According to revPBE0, ST12 germanium has a computed band gap E_g of 1.61 eV.
At the DFT (LDA) level, CaMg2BN3 (I4/mmm, no. 139) shows a computed band gap E_g of 0.49 eV.
According to DSH, Cs2ScI5 (P4/mmm, no. 123) (-1.5% axial strain in the [001] direction) has a computed band gap E_g of 4.63 eV.
At the GLLB-SC level, Si3GeC2 (Cmc21, no. 36) (-0.5% axial strain in the [100] direction) shows a computed band gap E_g of 2.05 eV.
At the GW (G0W0 from r2SCAN) level, Ba3SSe2 (P-3m1, no. 164) (+1% equibiaxial strain in (11-20)) shows a computed band gap E_g of 3.42 eV.
According to DFT-HSE06, CaMgHg2Zn3S7 (Cm) (at 1.5 GPa) has a computed band gap E_g of 2.46 eV.
At the DFT-HSE06 level, TiSnO4 (P212121) shows a computed band gap E_g of 4.41 eV.
In the lab, U2RhIn8 (P4/mmm) shows a band gap of 0 eV (a metal, no gap). According to PBEsol+SOC, U2RhIn8 (P4/mmm) (remark: not the ground state) has a computed band gap E_g of 0.00 eV.
According to HSE06+D3(BJ), C8H8BrNSe2 (P21, no. 4) has a computed band gap E_g of 2.11 eV.
Measurements on unstrained PdIn (B2, Pm-3m) find a band gap of 0 eV (a metal, no gap). At the DFT-HSE06 level, PdIn (Pm-3m) (+3.6% biaxial strain in the (110) plane, other dimensions held) shows a computed band gap E_g of 0.00 eV.
At the HSE06+D3 level, SiIBr2 (C2/m) (on the lattice of GeIBr2) shows a computed band gap E_g of 4.48 eV.
In the lab, Cu2SiS3 (Cc) shows a band gap of 2.56 eV (powder). According to DFT-HSE06, monoclinic Cu2SiS3 (Cc, no. 9) has a computed band gap E_g of 2.53 eV.